[r²SCAN] Zn4NiLaGe2 (space group P4/mmm, no. 123): formation energy = -0.38 eV per atom
[r²SCAN] K2CuFeC6N6 (space group P-1, no. 2) (remark: the magnetic order is undecided): magnetic moment = 0.06 μB per atom
[r2SCANh] β-Zn2BaAs2: volume = 23.1 Å³ per atom; vs experiment: Zn2BaAs2 (Pnma): volume 23.19 Å³/atom (diffraction)
[GGA-PBE] Hf2Lu2BS3 (space group P63/mmc, no. 194): formation energy = -1.45 eV per atom